trigonal bismuth trioxide (Bi2O3) (space group #164) by PBE+D4 -> V/N 16 A^3/atom; vs expt.: Bi2O3 (P-421c): volume 16.91 Å³/atom (diffraction)
In3ScN4 (space group Pm) by DFT-PBEsol -> compression modulus 139 GPa
SrLi2Si2 (space group I4/mmm) by DFT-PBE -> DOS near EF (about ±0.2 eV) 0.392 states/eV per atom, Hill-averaged shear modulus GH 30.98 GPa, Young's modulus (Voigt–Reuss–Hill average) 72.58 GPa, elastic modulus C11 76.37 GPa, elastic modulus C12 26.77 GPa, elastic modulus C13 19.45 GPa
orthorhombic iron(III) titanate (Fe2TiO5) (space group #36), ε_[100] = +1.5%, uniaxial by DFT-PBE -> longest Ti–neighbour distance in the first coordination sphere 2.083 Å, avg. transverse strain εT -0.597 %
HfO2 (space group P42/nmc), +1% uniaxial strain along [001] by PET-OMat-S (machine-learned potential) (remark: without LO-TO splitting) -> maximum zone-center phonon frequency (no LO-TO splitting) 659 cm⁻¹; vs expt.: unstrained HfO2 (P21/c): highest zone-centre phonon 773 cm⁻¹ (Raman scattering)
trigonal CdZnO2 (space group #156) by DFT-PBEsol -> minimum optical phonon frequency ω_min at the Γ point (imaginary modes negative) 62.06 cm⁻¹
orthorhombic silicon(IV) selenide (space group #72), under biaxial strain of -1.5% in the (001) plane by r2SCAN+rVV10 -> harmonic mean of the directional hole effective masses 1.178 m_e, E_strained − E_unstrained 1.460 meV atom⁻¹, avg. in-plane stress (+ = tension) -0.458 GPa
molybdenum(IV) sulfide (MoS2), nanosheet, -0.8% in-plane uniaxial strain perpendicular to the shortest lattice vector by DFT-PBE -> theoretical minimum direct band gap 1.697 eV
tetragonal Zn2SeS (space group #115), under biaxial strain of -1% in the (001) plane by PBE+D3(BJ) -> E_strained − E_unstrained 1.299 meV atom⁻¹, avg. in-plane stress (+ = tension) -0.851 GPa
rhombohedral LuTlSSe (space group #160) by DFT-r2SCAN -> harmonic mean of the directional hole effective masses 0.319 m_e
trigonal GaAlN2 (space group #156) by PET-OMat-S (machine-learned potential) -> elastic modulus C44 100.9 GPa, Poisson's ratio (Hill) 0.233, empirical-model Hv 17.57 GPa, polycrystalline longitudinal sound velocity 8.495 km s⁻¹, polycrystalline shear wave velocity 5.013 km s⁻¹, θD from the mean sound velocity 739.5 K
PbSbAsO6 (space group P-31c), +2.4% biaxial strain in the (0001) plane by DFT-PBE (remark: doubtful: it includes the strain energy of another functional's geometry) -> E_strained − E_unstrained 2.318 meV atom⁻¹
tetragonal lanthanum aluminum oxide (LaAlO3) (space group #140), under biaxial strain of +1% in the (001) plane by DFT-PBE (remark: without LO-TO splitting) -> maximum zone-center phonon frequency (no LO-TO splitting) 721 cm⁻¹
orthorhombic Co3Pd (space group #44), opposite spins on successive (100) layers by DFT-PBE -> crystallographic density Dx 9.566 g/cm^3, average nearest-neighbor distance ⟨dNN⟩ 2.507 Å
tetragonal ZnMg3O4 (space group #99) by DFT (LDA) (remark: doubtful: the gap is so narrow that the bands may be crossed or inverted) -> theoretical minimum direct band gap 1.274 eV
orthorhombic Ag3AuCu2Sn2 (space group #38), under biaxial strain of -1.5% in the (001) plane by rSCAN -> DOS near EF (about ±0.2 eV) 0.254 states/eV per atom, avg. in-plane stress (+ = tension) -1.467 GPa